DFT results

Task: estimate the r2SCAN, from the Fermi surface result for tetragonal TiIr.
Answer: mean plasma frequency 6.19 eV

Task: estimate the Meep, on r2SCAN with the gap of HSE06 result for SrPbTi2S6 [P2_1/m, #11].
Answer: wire-grid extinction ratio at 248 nm 42.7 dB and wire-grid transmittance at 248 nm 41 %

Task: estimate the hybrid DFT (HSE06) result for ZnBeTe2 [P3m1, #156].
Answer: theoretical band gap 2.4 eV

Q: What does DFT (r2SCAN) give for ScGeSbTe4 [Pnma, #62]?
A: The net magnetic moment is 0.0 μB per atom.

Q: What does r2SCAN+D4 give for copper monotelluride (CuTe) [P-3m1, #164]?
A: The formation energy is -0.1 eV per atom.
When CuTe (Pmmn) is measured, the formation enthalpy is -23.19 kJ/mol (powder, 298 K, high-speed emf).

Task: estimate the r2SCAN's bands fitted to HSE06's (with spin-orbit coupling) result for CuAu3Ga2Al2Te8 [P-4, #81] (temperature: 900, bands: hse06, doping: 19).
Answer: band gap of the bands used, in HSE06 with spin-orbit coupling, negative for an overlap 0.76 eV

Q: What does r2SCAN+rVV10 give for Tl2SnTe3 [Immm, #71]?
A: The net magnetic moment is 0.0 μB per atom.

Task: estimate the r2SCAN+rVV10 result for BaNiC2 [P41].
Answer: shear modulus 49 GPa and Young's modulus 126 GPa

Q: What does r2SCAN+rVV10, from the Fermi surface give for KPbO3 [Pm-3m, #221]?
A: The mean plasma frequency is 2.74 eV.

Q: What does DFT (r2SCAN) give for CdZnSiS4 [I-4, #82]?
A: The density is 3.66 g/cm³, the energy above competing phases is 18 meV/atom and the cohesive energy is 3.53 eV/atom.

Task: estimate the hybrid DFT (HSE06) result for Sr8Be2GeSi5O16(BO3)4 [P2, #3].
Answer: theoretical band gap 6.2 eV

Task: estimate the r2SCAN+rVV10 result for aluminum monosulfide (AlS) [R-3m, #166] (temperature: 300).
Answer: lattice thermal conductivity along c at 300 K by the Boltzmann equation in r2SCAN 2.99 W/(m K)